{"compound": "RhCa6", "space_group": "C2/m, no. 12", "method": "r²SCAN+rVV10", "density [g/cm³]": 2.18, "energy above competing phases [meV/atom]": 6, "cohesive energy [eV/atom]": 2.89}
{"compound": "Zr2PdAgF11", "space_group": "C2/m, no. 12", "lab value": "volume = 15.31 Å³/atom (diffraction)", "method": "r2SCAN", "volume [Å³/atom]": 15.5}
{"compound": "Ag2BaSiS4", "space_group": "I222, no. 23", "lab value": "Ag2BaSiS4 (I-42m): band gap = 2.32 eV (powder, diffuse reflectance)", "method": "HSE06", "theoretical band gap [eV]": 1.95}
{"compound": "SnCu2Tl2S4", "space_group": "Ibam, no. 72", "method": "HSE06", "theoretical least direct gap [eV]": 1.59}
{"compound": "Ru2PrSi2", "space_group": "I4/mmm, no. 139", "lab value": "saturation moment per atom = 0.538 μB (bulk magnetization)", "method": "PBE", "remark": "4f moments left out", "net moment [μB/atom]": 0.00}
{"compound": "Fe3CrO6", "space_group": "Cmc21", "method": "r²SCAN+U", "volume [Å³/atom]": 10.5}
{"compound": "Co2GdSi2", "space_group": "I4/mmm, no. 139", "method": "r2SCAN", "shear modulus [GPa]": 105, "Young's modulus [GPa]": 256}
{"compound": "Al2Ga2IrRe", "space_group": "F222, no. 22", "method": "r2SCAN", "theoretical band gap [eV]": 0.99}
{"compound": "Li4SiO4", "space_group": "P-421c", "method": "HSE06", "volume [Å³/atom]": 9.8}
{"compound": "monazite-type CaSO4", "space_group": "P21/c", "method": "G0W0 from r²SCAN, before the exciton", "theoretical band gap by G0W0, before the exciton [eV]": 9.85}
{"compound": "Mn4RbAsSe3", "space_group": "Amm2, no. 38", "method": "r2SCAN", "volume [Å³/atom]": 28.7}
{"compound": "Fe3TlO6", "space_group": "P312, no. 149", "system": "element: Fe", "method": "PBEsol+U+V (U and V by linear response)", "largest moment of an atom by PBEsol+U+V [μB]": 3.89}